First-principles data

| Crystal | Space group | System | Method | Remark | Result | experiment |
|---|---|---|---|---|---|---|
| TeSe3O8 | Pm | +1% uniaxial deformation along [010] | HSE06+BSE | - | 50th-percentile optical transition energy 6.428 eV | - |
| AuSbAs | P213 | - | r2SCAN+SOC | - | V/N 22.7 A^3/atom | - |
| Mn2IrIn | F-43m | - | SevenNet-l3i5 (machine-learned potential) | - | V/N 15.2 A^3/atom | - |
| CaPS3 | R-3 | - | r2SCAN+D3(BJ) | - | conduction-band effective mass 0.92 m_0 | - |
| Hf2TiBi | Cmcm | - | PET-MAD-S 1.6 (machine-learned potential) | - | V/N 22.4 A^3/atom | - |
| zirconia | Pnma | - | PBEsol | doubtful | directional harmonic mean hole mass ⟨1/mh*⟩⁻¹ 1.228 m_0 | - |
| La2Co4SiGeN2 | Amm2 | spins antiparallel between neighbouring (010) planes | HSE06 | - | magnetization M 0.00 μB per atom | - |
| HfPtS3Te | P3m1 | on the lattice of HfSnS3Te | vdW-DF-C09 | - | theoretical E_gap 0.33 eV | - |
| Sc2Ti2WAl3 | I-4m2 | - | r2SCAN | - | theoretical E_gap 0.00 eV | - |
| RbLiWO4 | P63 | - | r2SCAN | doubtful: the cell is unstable against strain in DFT | bulk modulus B0 27 GPa | - |
| K2PdHg2Cl8 | C2/m | -1.5% biaxial strain in the (100) plane | HSE06 | - | theoretical minimum direct energy gap 3.438 eV; energy relative to the unstrained structure 1.084 meV atom⁻¹; average of the two in-plane principal stresses (tension taken as positive) -0.287 GPa | - |
| BaZnGa2In | I-4m2 | on the lattice of BaZnGa2Al | r2SCAN | - | DOS within ~0.2 eV of EF 0.269 states/eV per atom | - |
| pyrite-type PdS2 | Pa-3 | at 4 GPa | r2SCAN | doubtful: two programs disagree under PBEsol | k at 589 nm 0.881 | - |
| LiLuCl4 | I41/a | (100) in-plane biaxial strain of -1.2% | PBEsol | - | conduction-band effective mass 2.14 m_0 | - |
| Si5C | P2/m | (001) in-plane biaxial strain of -1.5% | r2SCAN | - | cell length a 6.176 Å; b lattice parameter 3.518 Å; c lattice constant 8.888 Å; density ρ 2.622 g/cm3; average nearest-neighbour interatomic distance 2.074 Å; shortest C–neighbor distance in the first coordination shell 1.631 Å | - |
| gallium phosphate | C2/m | - | HSE06 | - | theoretical E_gap 5.03 eV | GaPO4 (P3121): band gap 7.1 eV |